{"formula": "SnNiAu", "sg": "P-62m", "case": "-0.8% isotropic strain within the (11-20) plane", "xc": "HSE06", "density of states within about 0.2 eV of the Fermi level [states/eV per atom]": 0.406}
{"formula": "PtV4", "sg": "Fmmm", "case": "P = 12 GPa", "xc": "PBEsol", "bulk modulus [GPa]": 270}
{"formula": "2H-TaSe2", "case": "-1% strain applied along the [11-20] axis", "xc": "optB88-vdW", "calculated band gap [eV]": 0.00, "measured": "unstrained TaSe2 (P63/mmc): band gap 0 eV (a metal, no gap)"}
{"formula": "GaS", "sg": "P63/mmc", "case": "hexagonal wurtzite as starting point", "xc": "MVS", "mean Fermi velocity [10⁵ m/s]": 6.597}
{"formula": "Co2MoTa", "sg": "P21/m", "xc": "PBEsol", "volume [Å³ per atom]": 13.1}
{"formula": "NbAlBa2O6", "sg": "Fm-3m", "xc": "HSE06", "remark": "doubtful: it includes the strain energy of another functional's geometry", "energy of formation [eV per atom]": -3.09}
{"formula": "Ga5RuU", "sg": "P4/mmm", "xc": "LDA", "remark": "not the ground state; doubtful", "energy of formation [eV per atom]": -0.31}
{"formula": "ZnY3Mg3Si2", "sg": "P-62m", "xc": "PET-MAD-S 1.6 (machine-learned potential)", "elastic constant C44 [GPa]": 64.24, "Poisson's ratio (Hill average)": 0.201, "longitudinal speed of sound in a polycrystal [km/s]": 5.737, "transverse speed of sound in a polycrystal [km/s]": 3.508, "elastic Debye temperature [K]": 413.8}
{"formula": "AgCo", "sg": "R-3m", "case": "spin polarisation off", "xc": "LDA", "remark": "doubtful: it includes the strain energy of another functional's geometry", "energy relative to the ferromagnetic start [meV per Co atom]": 215.7}
{"formula": "HfSi5N8", "sg": "I-4", "xc": "GFN1-xTB (tight binding)", "calculated band gap [eV]": 2.04}
{"formula": "HfZr2S2Te3Se", "sg": "P1", "xc": "HSE06+D3(BJ)", "remark": "doubtful", "calculated band gap [eV]": 0.24}
{"formula": "Ag5Pt", "sg": "P-62m", "xc": "EAM (force field)", "lowest optical phonon at the zone centre (negative if imaginary) [cm⁻¹]": 66.50}
{"formula": "GaAuF5", "sg": "P4/n", "xc": "LDA", "remark": "doubtful: differences from other cells or methods may come from unequal k-meshes, smearings or other settings", "density of states within about 0.4 eV of the Fermi level [states/eV per atom]": 0.278}
{"formula": "Ba5SnS6", "sg": "C2/m", "case": "+3% biaxial strain in the (100) plane, other dimensions held", "xc": "PBEsol", "calculated band gap [eV]": 1.94}
{"formula": "Ti4K2O9", "sg": "C2/m", "xc": "SevenNet-l3i5 (machine-learned potential)", "volume [Å³ per atom]": 13.8}
{"formula": "SnNi6Cr", "sg": "P4/mmm", "xc": "AM05", "remark": "doubtful: it includes the strain energy of another functional's geometry", "energy of formation [eV per atom]": -0.08}
{"formula": "NiCoGe2", "sg": "P21/m", "xc": "PBEsol", "volume [Å³ per atom]": 12.5}
{"formula": "InNi2AuSb", "sg": "P3m1", "xc": "PBEsol", "elastic constant C33 [GPa]": 205.8, "elastic constant C44 [GPa]": 46.22, "Poisson's ratio (Hill average)": 0.346, "longitudinal speed of sound in a polycrystal [km/s]": 4.181, "transverse speed of sound in a polycrystal [km/s]": 2.027, "elastic Debye temperature [K]": 265.4}
{"formula": "Mn4FePtNi4", "sg": "P4mm", "case": "+1.6% biaxial strain in the (001) plane, other dimensions held", "xc": "PBEsol", "mean distance to the nearest neighbour [Å]": 2.503, "shortest distance from Pt to its first shell of neighbours [Å]": 2.573, "longest distance from Pt to its first shell of neighbours [Å]": 3.018}
{"formula": "CsCl-type InSe", "sg": "Pm-3m", "xc": "HSE06", "density of states within about 0.2 eV of the Fermi level [states/eV per atom]": 0.236, "mean Fermi velocity [10⁵ m/s]": 11.54}
{"formula": "gamma AlTi", "case": "+1.5% strain applied along the [110] axis", "xc": "PBEsol", "calculated band gap [eV]": 0.00, "measured": "unstrained AlTi (phase not stated): band gap 0 eV (metallic, no gap)"}
{"formula": "Ni3CoGe2", "sg": "P4mm", "case": "+0.8% isotropic strain within the (001) plane", "xc": "r²SCAN", "lattice constant a [Å]": 3.478, "lattice constant c [Å]": 5.969, "density [g/cm³]": 8.743, "mean distance to the nearest neighbour [Å]": 2.310, "shortest distance from Co to its first shell of neighbours [Å]": 2.279, "longest distance from Co to its first shell of neighbours [Å]": 2.721}
{"formula": "Zn2GdSiGe", "sg": "P4/nmm", "xc": "PBEsol", "energy of formation [eV per atom]": -0.42}
{"formula": "Pd7Co", "sg": "Fm-3m", "xc": "HSE06", "bulk modulus [GPa]": 168}